Computed values

SnSi₄C₅ [I4̄m2] by mBJ => computed band gap 1.92 eV
NiCo₃NbTa [R3m] by SevenNet-l3i5 (machine-learned potential) => bulk modulus 237 GPa
antifluorite Li2Te [Fm-3m] by PET-MAD-S 1.6 (machine-learned potential) => volume 22.8 Å³ per atom; vs expt.: volume = 22.93 Å³/atom (diffraction)
Pt₃Zr₅ [P4̄m2] by PET-MAD-S 1.6 (machine-learned potential) => lowest optical phonon at the zone centre (negative if imaginary) 58.29 cm⁻¹
calcium disulfide (CaS₂) [I4/mcm], at the lattice parameters of SrS₂ by HSE => computed band gap 2.20 eV
NaRbSeO4 [I-4] by DSH => computed band gap 9.38 eV
HgZnSTe [I212121] by GGA-PBEsol (remark: doubtful: the gap is so narrow that the bands may be inverted) => hole mass (harmonic mean over directions) 0.083 m_e
SnHfO3 [R3m] by DFT-LDA => computed band gap 2.72 eV
Al₂PtZr₆ [P6̄2m] by r²SCAN => density 6.991 g/cm³, mean distance to the nearest neighbour 2.861 Å, lattice constant a 8.007 Å, lattice constant c 3.407 Å, mean distance from the Zr site to its first shell of neighbours 3.171 Å
MgCu2In [P4/mmm] by PET-OMat-S (machine-learned potential) => elastic constant C44 46.96 GPa, Poisson's ratio (Hill average) 0.319, longitudinal speed of sound in a polycrystal 4.183 km/s, transverse speed of sound in a polycrystal 2.158 km/s, elastic Debye temperature 284.3 K
Mg₂Cd₂SSe₃ [Amm2] by GGA-PBEsol => bulk modulus 52 GPa
NaRbI₂O₆ [Pm] by GGA-PBEsol => density 4.344 g/cm³, mean distance to the nearest neighbour 2.009 Å, lattice constant a 4.437 Å, lattice constant b 6.148 Å, β of the conventional cell 94.29 °, mean distance from the Na site to its 12 nearest neighbours 3.090 Å
AlRuTaTi [Pmmm] by r²SCAN => formation energy -0.40 eV per atom
Al6AsP3Sb2 [P1] by r²SCAN => density 3.363 g/cm³, mean distance to the nearest neighbour 2.428 Å, lattice constant a 7.024 Å, lattice constant b 7.024 Å, lattice constant c 7.026 Å, mean distance from the Al site to its 4 nearest neighbours 2.489 Å
GeSbSe₃ [R3̄] by r²SCAN+D3(BJ) => electron effective mass 0.13 electron masses
Ba₂HFI₂ [P4̄m2], +1.6% [110] uniaxial strain by DFT-LDA => computed band gap 3.32 eV